DFT results

| Formula | Space group | System | Theory | Remark | Result | measured |
|---|---|---|---|---|---|---|
| PdPt₃Sn₈ | Pm3̄m | - | LAK | - | calculated band-gap energy 0.0 eV | - |
| Ti₃Si₂GeN₈ | Cm | under an applied pressure of 10 GPa | LAK | - | conduction-band effective mass 1.14 m0 | - |
| elemental sulfur (S) | C222₁ | - | TASK | - | calculated direct band gap 2.370 eV | - |
| Ag₄NiIn₃ | P2/m | +3% (100) biaxial strain | r2SCAN meta-GGA | - | mean atomic volume 19 A^3/atom | - |
| TiSnSSe₃ | Cm | +2% (100) biaxial strain | r2SCAN+D3(BJ) | - | density of states within about 0.2 eV of the Fermi energy 0.226 states/eV per atom; energy relative to the unstrained structure 5.371 meV atom⁻¹; average in-plane stress (tensile positive) 1.961 GPa | - |
| HgCd₃Zn₄Te₈ | R3m | sheared by +3.6% between the [0001] and [11̄00] axes | DD-r2SCANH | - | calculated direct band gap 1.221 eV | - |
| elemental ruthenium (Ru) | - | -1.6% (0001) biaxial strain | r2SCAN meta-GGA | - | mean atomic volume 13 A^3/atom | unstrained Ru (P63/mmc): volume = 13.57 Å³/atom (diffraction) |
| MoTaSe₄ | C2/m | same cell size and shape as ZrTaSe₄ | r2SCAN+rVV10 | - | calculated band-gap energy 0.0 eV | - |
| La₂AgGa | Fm3̄m | - | PET-OMAD-S (machine-learned potential) | - | bulk modulus 54 GPa | - |
| Be3HgS4 | P-43m | - | PBEsol+D3(BJ) | - | lowest ω_opt(Γ) (< 0 if imaginary) 85.84 cm⁻¹ | - |
| SbGaSe2Te | R3m | at 2 GPa | DFT-LDA | - | mean atomic volume 24 A^3/atom | - |
| Lu₂ScAgO₆ | P1̄ | - | MVS | - | calculated direct band gap 1.210 eV | - |
| Ni6PtGe4 | P3m1 | - | PET-OMat-S (machine-learned potential) | - | lowest ω_opt(Γ) (< 0 if imaginary) 38.57 cm⁻¹ | - |
| FePt₆Hg | P4/mmm | - | rSCAN | doubtful: it includes the strain energy of another functional's geometry | formation energy from the elements -0.1 eV/atom | - |
| Ta₃MoN₂ | P3m1 | - | HSE06 hybrid DFT | - | bulk modulus 294 GPa | - |
| Bi2TeO6 | Cmce | -1% uniaxial strain along [010] | DD-r2SCANH | - | calculated band-gap energy 3.2 eV | - |
| NbW₄Cr₅ | P4/mmm | - | GGA-PBEsol | without LO-TO splitting | maximum zone-center phonon frequency (no LO-TO splitting) 332 cm⁻¹ | - |
| BaAg₂SiS₃Se | Cmm2 | - | WC | doubtful: it includes the strain energy of another functional's geometry | energy relative to the Cm ordering 1.640 meV atom⁻¹ | - |
| Ni₃In | P6₃/mmc | under an applied pressure of 4 GPa | PBEsol+DMFT | - | largest long-lived d-shell local moment in the paramagnetic state 0.171 μ_B; instantaneous d-shell moment (maximum over sites) 0.999 μ_B; quasiparticle mass enhancement 1.819 | - |
| Hf4TiV | Amm2 | - | DFT-LDA | - | density of states within about 0.2 eV of the Fermi energy 1.702 states/eV per atom; spin polarization near E_F -18.10 %; highest spin magnetic moment among all atomic sites 1.128 μ_B | - |
| C₈H₁₈As₂O₄ | C2/m | under an applied pressure of 4 GPa | HSE06+D3 | - | calculated direct band gap 5.408 eV | - |
| ordered Cs₀.₅Rb₁.₅S | P4̄m2 | - | vdW-DF-C09 | - | lowest ω_opt(Γ) (< 0 if imaginary) 47.38 cm⁻¹ | - |
| LiHfRhGe | F4̄3m | - | GGA-PBEsol | - | formation energy from the elements -0.8 eV/atom | - |
| C₆H₈Cl₂N₂Pt | P2/c | - | rMS-RPBEl | - | conduction-band effective mass 1.68 m0 | - |
| Rh2O3(II)-type diiron trioxide | - | -0.75% (100) biaxial strain | r2SCAN meta-GGA | - | net magnetic moment μ 2.0 μB/atom | unstrained Fe2O3 (γ, Fd-3m): saturation moment per atom = 0.46 μB (extrapolated to 0 K) |
| InB₃N₄ | Amm2 | - | vdW-DF-cx | - | calculated direct band gap 0.767 eV | - |
| MoW₃S₇Te | P3m1 | - | HISS | - | calculated direct band gap 1.254 eV | - |
| Co5Al4Ge | P4/mmm | - | HSE06 hybrid DFT | doubtful | formation energy from the elements -0.4 eV/atom | - |
| Sn₆Ge₇Pb₃ | Pm | - | r2SCAN+rVV10 | - | density of states within about 0.4 eV of the Fermi energy 0.184 states/eV per atom | - |
| Ca₂Bi₂S₇ | Imma | - | GGA-PBEsol | - | mean atomic volume 24 A^3/atom | - |
| MgAuZn2Ge | I4mm | - | PET-OMat-S (machine-learned potential) | - | formation energy from the elements -0.2 eV/atom | - |
| BeSnGe₂P₄ | I4̄ | - | GGA-PBEsol | - | formation energy from the elements 0.0 eV/atom | - |